First-principles data

| Compound | Symmetry | System | experiment | Functional | Result |
|---|---|---|---|---|---|
| CuAu-ordered AlCuS2 | - | - | AlCuS2 (chalcopyrite, I-42d): band gap = 3.5 eV | WC | computed Eg (direct) 1.419 eV |
| BeNaAs | P-6m2, #187 | - | - | M06-2X | computed Eg (direct) 4.022 eV |
| InCa2SbO6 | C2/m, #12 | +1.6% biaxial strain in the (100) plane | unstrained InCa2SbO6 (P21/c): band gap = 4.5 eV (powder, diffuse reflectance) | HSE06 | computed Eg (direct) 3.831 eV |
| NaGaSe2 | P-3m1 | on the lattice of NaAlSe2 | - | BEEF-vdW | computed Eg (direct) 1.169 eV |
| chalcopyrite InCuS2 | - | - | band gap = 1.6 eV (chalcopyrite, single crystal, optical absorption) | HSE06 | computed Eg (direct) 1.235 eV |
| AuRb | Fm-3m, #225 | - | - | RS-DDH | computed Eg (direct) 3.508 eV |
| Rb2CN2 | C2/m | - | - | PBEsol | computed Eg (direct) 3.020 eV |
| Cd2Be2STe3 | Pmm2, #25 | - | - | HISS | computed Eg (direct) 2.273 eV; reciprocal of the direction-averaged inverse hole effective mass 0.335 m₀; Hill shear modulus 25.23 GPa; Hill-averaged Young's modulus 65.96 GPa; Poisson's ratio νH in the Hill approximation 0.307; polycrystalline P-wave velocity 4.131 km s⁻¹ |
| ZrTi2Pt3Si3 | P3m1 | -1% biaxial strain in the (0001) plane | - | HSE06 | computed Eg (direct) 2.224 eV |
| Ga6In2Se7S | P3m1, #156 | -0.5% biaxial strain in the (0001) plane | - | HSE06+D3(BJ) | computed Eg (direct) 1.681 eV; energy difference ΔE with respect to the unstrained lattice 0.454 meV atom⁻¹; mean in-plane stress (negative in compression) -0.601 GPa |
| HfHgBr6 | R-3, #148 | on the lattice of HgHfCl6 | - | r2SCAN0 | computed Eg (direct) 3.636 eV |
| ordered Mg0.6Zn0.4O | C2/m, #12 | -0.75% biaxial strain in the (010) plane | - | HSE06 | computed Eg (direct) 4.949 eV; energy difference ΔE with respect to the unstrained lattice 1.264 meV atom⁻¹; mean in-plane stress (negative in compression) -2.876 GPa |